Crystal, Space group, Case, Method, Volume [Å³/atom], lab value
In5P3As2, "R3m, no. 160", at 3 GPa, GFN1-xTB (tight binding), 26.0, -
Fe4CoPd2Ni, "R3m, no. 160", -, DFT (LDA), 11.8, -
In4Ga2P5As, "Pm, no. 6", -1% biaxial strain in the (100) plane, PET-OMAD-S (machine-learned potential), 23.8, -
thortveitite-type zinc pyrovanadate, -, at 3 GPa, CHGNet 0.3.0+D3(BJ) (machine-learned potential), 11.9, Zn2V2O7 (C2/m) at ambient pressure: volume 12.71 Å³/atom (diffraction)
argutite (germanium oxide), -, +1% biaxial strain in the (001) plane, DFT-PBE, 9.9, unstrained GeO2 (P42/mnm): volume 9.26 Å³/atom (diffraction)
AlB3P4, "Imm2, no. 44", -, r2SCAN+D3(BJ), 16.6, -
Ag2In, "Pmm2, no. 25", +1.2% biaxial strain in the (100) plane, DFT-PBE, 20.5, -
GdCuSb2, "P4/nmm, no. 129", -0.5% biaxial strain in the (100) plane, CHGNet 0.3.0 (machine-learned potential), 23.2, -